Calculated properties

Compound  Symmetry  Theory  Result  experimental value
LiCuSnO$_4$  C2/m, monoclinic  r2SCAN  calculated least direct gap 1.07 eV  -
monoclinic ZrO2  P21/c  HSE06  calculated least direct gap 5.26 eV; calculated band gap with spin-orbit coupling 5.21 eV  smallest direct gap = 5.3 eV (monoclinic, electron energy loss spectroscopy), band gap = 5.5 eV
ZnIn$_2$SnO$_6$  Ibca, orthorhombic  r2SCAN+rVV10  calculated least direct gap 1.51 eV  -
β-disilver carbonate  -  HSE06  calculated least direct gap 2.32 eV; calculated band gap with spin-orbit coupling 2.31 eV; density 5.55 g/cm³; energy above competing phases 15 meV/atom  Ag2CO3 (P21/m): optical gap = 2.36 eV (from a Tauc plot for an indirect gap, at an unstated temperature, by diffuse reflectance, on a powder), density = 6.077 g/cm³ (given as specific gravity)
kesterite copper magnesium tin selenide  -  HSE06  calculated least direct gap 1.10 eV; density 5.01 g/cm³; energy above competing phases -2 meV/atom  Cu2MgSnSe4 (tetragonal, I-42m): density = 5.197 g/cm³ (polycrystal, calculated from X-ray cell)
Ba2HfS4  I4/mmm  HSE06  calculated least direct gap 1.78 eV  -
SrSn$_3$Te$_4$  P4/mmm, tetragonal  HSE06  calculated least direct gap 0.53 eV  -
RbLaO2  R-3m  HSE06  calculated least direct gap 4.86 eV  -
CdZn$_2$O$_3$  Cc, monoclinic  HSE06  calculated least direct gap 1.73 eV; density 6.09 g/cm³; energy above competing phases 31 meV/atom  -
K$_2$Bi$_8$Se$_{13}$  C2/m, monoclinic  HSE06  calculated least direct gap 1.47 eV  K2Bi8Se13 (β, P21/m): optical gap = 0.54 eV (approximate value, optical)
CuInSnS$_4$  P4$_3$22, tetragonal  HSE06  calculated least direct gap 1.93 eV; calculated band gap with spin-orbit coupling 1.75 eV  CuInSnS4 (I-4): band gap = 1.4 eV (nanostructure, UV-vis absorption); CuInSnS4 (alloy, Fd-3m): band gap = 1.58 eV (80 K, photoluminescence)
Hg$_2$As$_3$Br  C2/c, monoclinic  HSE06  calculated least direct gap 1.78 eV; calculated band gap with spin-orbit coupling 1.50 eV  -
PtGeS  Pca2$_1$, orthorhombic  HSE06  calculated least direct gap 2.00 eV; density 9.83 g/cm³; energy above competing phases -172 meV/atom  -
yttrium orthoniobate  P2/c, monoclinic  HSE06  calculated least direct gap 5.44 eV; density 5.60 g/cm³; energy above competing phases -96 meV/atom  YNbO4 (C2/c): band gap = 4.1 eV; YNbO4 (β-fergusonite, C2/c): density = 5.57 g/cm³ (calculated from cell)
Pb$_{18}$TiSiO$_{22}$  I4, tetragonal  HSE06+D3  calculated least direct gap 2.77 eV; calculated band gap with spin-orbit coupling 2.48 eV; density 9.35 g/cm³; energy above competing phases 70 meV/atom  -
Li2SrTa2O7  I4/mmm  HSE06  calculated least direct gap 4.16 eV; calculated band gap with spin-orbit coupling 3.68 eV  band gap = 3.9 eV (powder, diffuse reflectance); Li2SrTa2O7 (Cmcm): optical gap = 3.9 eV (roughly, at an unstated temperature, by diffuse reflectance, on a powder)